Simulation summary

[CHGNet 0.3.0 (machine-learned potential)] Zr3CN2 (Immm), [001] axis strained uniaxially by -2%: mean atomic volume = 12.5 Å³ per atom
[r2SCAN meta-GGA] TaSe2 (Pa-3): mean atomic volume = 21.5 Å³ per atom; vs lab value: TaSe2 (P63/mmc): volume 21.58 Å³/atom (diffraction)
[PET-MAD-S 1.6+D3(BJ) (machine-learned potential)] InP: mean atomic volume = 25.4 Å³ per atom; vs lab value: volume 25.03 Å³/atom (diffraction)
[PET-OMAD-S (machine-learned potential)] MoIrSiGe (Pmm2), 6 GPa: mean atomic volume = 13.5 Å³ per atom